As1 I1 Ti1 (P3m1), 2D sheet, 2 layers | rev-vdW-DF2 (remark: doubtful) | ionization energy 5.7 eV
(100) ordered PbS0.5Se0.5 surface (P4/nmm), 8.6 Å film | DFT (r2SCAN) | ionization energy 4.7 eV
Bi1 Sb3 Se2 Te4 (Pm), 2D sheet, 2 layers | HSE06@PBE (remark: doubtful) | ionization energy 4.6 eV
(11-20) As1 Ga1 In1 N1 surface (R3m), 7.2 Å film | DFT (PBEsol) | ionization energy 4.6 eV
(010) As3 Ga2 In1 surface (Cmc21), 7.1 Å film | DFT (PBE) | ionization energy 5.0 eV
(10-10) wurtzite BP surface, 13.8 Å film | HSE06@PBE | ionization energy 5.3 eV
(110) zinc-blende AlAs surface (F-43m), 6.1 Å film | vdW-DF-C09 | ionization energy 5.3 eV; vs observed: AlAs (F-43m): ionisation energy 6 eV
(010) ordered GeS0.2Te0.8 surface (Cm), 6.2 Å film | HSE06@PBE | ionization energy 5.2 eV
YScO3 (P21/m), (010) surface, 5.6 Å film | hybrid DFT (HSE06) | ionization energy 5.4 eV
Ag2 O1, thin film exposing the (111) face, about 11 Å thick | DFT (PBE) | ionization energy 5.0 eV
(110) zinc-blende GaAs surface (F-43m), 4.0 Å film | PBE+D3(BJ) | ionization energy 5.1 eV; vs observed: ionisation energy 5.4 eV (single crystal, (110) face, cleaved surface, photoelectric yield spectra)
MnP2GeSe6 (C2), sheet, 1 layer | DFT (PBE) | ionization energy 5.0 eV
(11-20) Fe1 La2 O6 Sc1 surface (P-6m2), 3.8 Å film | DFT (PBE) (remark: not the ground state) | ionization energy 3.4 eV
(10-11) As2 Ca1 Zn2 surface (P-3m1), 9.7 Å film | HSE06@PBE | ionization energy 5.1 eV
BaS (P63/mmc), (11-20) surface, 10.9 Å film | HSE06@PBE | ionization energy 4.6 eV; vs observed: BaS (cubic, Fm-3m): ionisation energy 4.9 eV (298 K, photoelectric threshold)
half-Heusler ScNiSb (F-43m), (110) surface, 10.7 Å film | DFT-LDA | ionization energy 3.8 eV
Ge4 S2 Se1 Te1 (Cm), 2D sheet, 1 layer | rev-vdW-DF2 (remark: doubtful) | ionization energy 4.8 eV
(100) wurtzite-derived MgGeN2 surface, 5.6 Å film | DFT-LDA | ionization energy 5.1 eV
CdCl2-type NiCl2 (R-3m), 2D sheet, 2 layers | LDA+U | ionization energy 7.7 eV
(010) ordered Sn0.5Ge0.5N surface (Ima2), 7.8 Å film | HSE06@PBE | ionization energy 5.0 eV
(11-20) Cd1 Pb1 Te2 surface (R-3m), 4.4 Å film | WC | ionization energy 4.9 eV
Ge6SiC (P3m1), (11-20) surface, 3.8 Å film | DFT (PBEsol) | ionization energy 4.7 eV
Ag1 P2 Se6 V1 (C2), 2D sheet, 1 layer | PBE+D3(BJ) | ionization energy 5.0 eV
Si2GeSn (P3m1), (11-20) surface, 8.1 Å film, hydrogen-capped | DFT (r2SCAN) | ionization energy 4.9 eV
CsO3Cl (Pmn21), (100) surface, 13.1 Å film | HSE06@PBE | ionization energy 7.4 eV
(11-20) K1 S2 Y1 surface (R-3m), 4.1 Å film | DFT (PBE) | ionization energy 5.3 eV
ceria (CeO2), (111) surface plane, 6.3 Å film | DFT (PBE) | ionization energy 6.2 eV; vs observed: CeO2 (Fm-3m): ionisation energy 7.7 eV (film, (111) face, photoelectron spectroscopy)
Hf1 Pt3 Se4 Te4 (P3m1), 2D sheet, 2 layers | DFT (r2SCAN) (remark: doubtful) | ionization energy 5.6 eV
ordered InSe0.5S0.5 (P3m1), 2D sheet, 4 layers | HSE06@PBE (remark: doubtful) | ionization energy 5.9 eV
(001) rock-salt RbCl surface (Fm-3m), 9.8 Å film | DFT-LDA | ionization energy 6.2 eV
Mo1 S6 W2, neutral missing molybdenum atom in a sheet, 36-atom cell | DFT (PBEsol) | ionization energy 5.6 eV
As2 Ge1 Zn1, thin film exposing the (110) face, about 8 Å thick, with Bi for the outermost As | DFT (PBEsol) | ionization energy 4.3 eV